DFT results

hexagonal Na5CaSiP [P-6m2, no. 187]
functional: DFT-r2SCAN
ρ: 1.75 g/cm³
E_compound − E_competing phases: 94 meV/atom
cohesive energy (E_coh): 2.24 eV per atom

LaZrO2N [Pnma]
functional: DFT-PBE
calculated direct gap Eg^dir: 1.72 eV
measured: band gap = 2.8 eV

monoclinic KCuIO5 [C2/c, no. 15]
functional: DFT-r2SCAN
ΔHf: -0.75 eV per atom

tetragonal LaBi2O4Cl [P4/mmm, no. 123]
functional: HSE06+D3
calculated energy gap: 2.15 eV
measured: LaBi2O4Cl (P21/c): band gap = 2.79 eV (powder, optical absorption edge)

orthorhombic SrBiO2Cl [Cmmm, no. 65]
functional: r2SCAN+rVV10
V/N: 20.0 Å³/atom

tetragonal lead(II) sulfate [I41/a, no. 88]
functional: DFT-HSE06
calculated direct gap Eg^dir: 5.52 eV

La2TeI2 [R-3m]
functional: r2SCAN+rVV10
net magnetization: 0.00 μB per atom

orthorhombic lithium beryllium phosphate [Pna21, no. 33]
functional: DFT-r2SCAN
ρ: 2.65 g/cm³
E_compound − E_competing phases: 13 meV/atom
cohesive energy (E_coh): 5.56 eV per atom